formula  space group  case  functional  average volume per atom [Å³/atom]  measured
Co₃Si  P6₃/mmc, No. 194  +1.5% axial strain in the [1-100] direction  PBEsol  10  -
In₂AlGaSe₆  R3m, No. 160  +1.5% axial strain in the [11-20] direction  r2SCAN+D3(BJ)  26  -
TaTi₂C  Cmmm, No. 65  -  PET-OMat-S (machine-learned potential)  14  -
Cr₂OTeBr₂  Pmmn, No. 59  P = 1 GPa  rVV10  22  -
Ir₃Se₂Te₄  C2/m, No. 12  +0.75% axial strain in the [100] direction  PET-OMat-S (machine-learned potential)  23  -
VCo₂Si₃  R3m, No. 160  +1.5% axial strain in the [0001] direction  PBEsol  13  -
C₃H₉ClSi  P2₁/m, No. 11  -  rVV10  11  volume = 11.72 Å³/atom (157 K, diffraction)
Bi₄P₃Se  Pm, No. 6  -  PBEsol  25  -
Ti₂WCu₆  P6/mmm, No. 191  -  SCAN+rVV10  13  -
TiRuAl  Amm2, No. 38  +1.5% axial strain in the [001] direction  PBEsol  15  -
C₁₀H₈N₂S  P-1, No. 2  P = 1.5 GPa  HSE06+D3(BJ)  9  C10H8N2S (P-1) at ambient pressure: volume = 10.49 Å³/atom (120 K, diffraction)
C10H10Fe  P21/c  at 1 GPa  r2SCAN+D3(BJ)  8  -
Zn₂SnAs₃  Cm, No. 8  -  MACE-MPA-0 (machine-learned potential)  25  -
NbS₂  P6₃/mmc, No. 194  -3% axial strain in the [11-20] direction  rVV10  19  -
Si₇C  Pm, No. 6  +1% biaxial strain parallel to (100)  Tersoff (force field)  17  -
CsNpCuS₃  Cmcm, No. 63  +3% axial strain in the [010] direction  PBEsol  25  unstrained CsNpCuS3 (Cmcm): volume = 25.55 Å³/atom (100 K, diffraction)